First-principles data

crystal; space group; case; method; remark; cell volume per atom [Å³/atom]; expt.
CuAu-ordered InGaSb2; P-4m2; -; PBE; -; 33.2; -
Al2AsSb; R3m; +2% biaxial strain in the (11-20) plane; LDA; -; 26.3; -
ordered NiGe0.125Si0.875; Pm; +3% (100) biaxial strain; GFN1-xTB (tight binding); doubtful: it relaxed to a cell whose proportions differ from the given one's by over 8%; 14.2; -
TiGeSiO6; P2; under uniaxial strain of -2.4% in the [001] direction; MACE-MPA-0 (machine-learned potential); -; 16.9; -
MgI2; P42/nmc; -; r2SCAN+D3(BJ); -; 40.2; MgI2 (P-3m1): volume = 34.18 Å³/atom (150 K, diffraction)
BaTi2Mn2O9; Pmmn; -; PBE+U; -; 12.3; -
LuBiAl2O6; Fm-3m; under an applied pressure of 6 GPa; r2SCAN; -; 9.9; -
ZrS2; P21/c; under uniaxial strain of -0.75% in the [001] direction; PET-OMAD-S (machine-learned potential); -; 19.7; -
Li2CdSnS4; Pmn21; -; r2SCAN; -; 22.8; volume = 22.48 Å³/atom (296 K, diffraction)
ordered K0.5Na0.5SbO3; R3; -; SevenNet-0 (machine-learned potential); -; 15.4; -
Sc2CdS4; Fd-3m; -; optB88-vdW; -; 22.5; -
ordered Hf0.5Zr0.5O2; Cmmm; +1.5% (001) biaxial strain; PBEsol; -; 12.8; -